NiBaTeO6 (P312) was studied in HSE06, where its calculated Eg (direct) equals 3.16 eV and its calculated electronic band gap Eg with SOC included equals 3.12 eV.
Within r2SCAN, Cu5BaSi2 (Immm) is found to have a Drude plasma frequency of 4.62 eV, a Fermi-surface rms average of vF of 7.00 ×10⁵ m/s, a ρ0 × λ of 17.0 ×10⁻¹⁶ Ω m², a smallest intraband plasma frequency of 2.85 eV, a maximum plasma frequency of 5.58 eV and a product of resistivity and electron mean free path along the most favourable axis of 11.9 ×10⁻¹⁶ Ω m².
Sc3ZrO (P4/mmm) was studied in r2SCAN, where its shear modulus G equals 37.4 GPa, its tensile modulus equals 97.8 GPa, its Poisson ratio equals 0.31, its D_calc equals 4.26 g/cm³, its hydrostatic bulk modulus equals 81.9 GPa and its universal anisotropy factor AU equals 4.1.
Within r2SCAN, Ga5Er3 (Pnma) is found to have a DOS at EF of 0.45 per eV per atom.
FeMnF5 (C2/c) was studied in r2SCAN+U, where its effective density of states in the valence band at room temperature equals 7.5e+19 cm⁻³, its energy separation to the next valence band of the same spin equals 0.38 eV and its separation of the valence-band edges of the two spin channels equals 1.99 eV.
Within r2SCAN, YNiSi (I41md) is found to have an absorption cross section per unit volume of a small sphere in water from 400 to 700 nm of 32 μm²/μm³ and an absorption cross section per unit volume of a small sphere in water from 700 to 1350 nm of 5.7 μm²/μm³.
AgLa4N (Pmmn) was studied in r2SCAN, where its PDOS(EF) of lanthanum 5d orbitals per eV per atom of La equals 1.10, its PDOS(EF) of lanthanum 4f orbitals per eV per atom of La equals 0.088, its PDOS(EF) of silver 4d orbitals per eV per atom of Ag equals 0.045 and its PDOS(EF) of nitrogen 2p orbitals per eV per atom of N equals 0.081.
Within r2SCAN+rVV10, BaSbI (Cmcm) is found to have a number of electrons in occupied 5p states per I atom of 5.7 and a barycentre of the filled part of the I 5p band referenced to the Fermi energy of -3.43 eV.
Within r2SCAN, Cd2Ce3As6 (P-1) is found to have an average Ce Bader charge of 1.60 e, an average Cd Bader charge of 0.41 e and an average As Bader charge of -0.94 e.
Within r2SCAN, MnCrB3 (Cmcm) is found to have a PDOS(EF) of chromium 3d orbitals per eV per atom of Cr of 0.89, a PDOS(EF) of manganese 3d orbitals per eV per atom of Mn of 0.58 and a PDOS(EF) of boron 2p orbitals per eV per atom of B of 0.071.
As measured, Tm2Zn17 (R-3m) has a volume of 15.91 Å³/atom (diffraction). Tm2Zn17 (R-3m) was studied in r2SCAN, where its average volume per atom equals 15 Å3/atom.
AuPbCl3 (P21/c) was studied in r2SCAN+rVV10, where its average Pb Bader charge equals 1.32 e, its average Au Bader charge equals 0.33 e and its average Cl Bader charge equals -0.55 e.